## CaAl2Sb2 [R-3m], temperature: 300
r2SCAN+rVV10 results
κ_L,c(300 K) from DFT (r2SCAN) + phonon BTE: 9.82 W m-1 K-1

## ZnInAl₃As₄Se [Cm], temperature: 300
DFT-r2SCAN results
κ_L,c(300 K) from DFT (r2SCAN) + phonon BTE: 11.09 W m-1 K-1

## ordered In₀.₅Ga₀.₅N [Pmc2₁], temperature: 300
r2SCAN+rVV10 results
κ_L,c(300 K) from DFT (r2SCAN) + phonon BTE: 69.08 W m-1 K-1

## ordered SnSe₀.₅S₀.₅ [Pmn2₁], temperature: 300
r2SCAN+rVV10 results
κ_L,c(300 K) from DFT (r2SCAN) + phonon BTE: 1.47 W m-1 K-1

## CaCo₂O₄ [P2₁/m], temperature: 300
r2SCAN+rVV10 results
κ_L,c(300 K) from DFT (r2SCAN) + phonon BTE: 17.82 W m-1 K-1

## hexagonal antiperovskite Ba₃SbN [P6₃/mmc], temperature: 300
r2SCAN+rVV10 results
κ_L,c(300 K) from DFT (r2SCAN) + phonon BTE: 2.63 W m-1 K-1

## delafossite CuAlO₂ [R3̄m], temperature: 300, grain: 20
DFT-r2SCAN results
κ_L,c(300 K) from DFT (r2SCAN) + phonon BTE: 73.94 W m-1 K-1
expt.: thermal conductivity 3.5 W/(m K) (delafossite, 298 K, bulk material)

## CdSb-type ZnAs, temperature: 300
r2SCAN+rVV10 results
κ_L,c(300 K) from DFT (r2SCAN) + phonon BTE: 3.94 W m-1 K-1
expt.: thermal conductivity 2 W/(m K) (295 K, total conductivity measured at 2-400 K)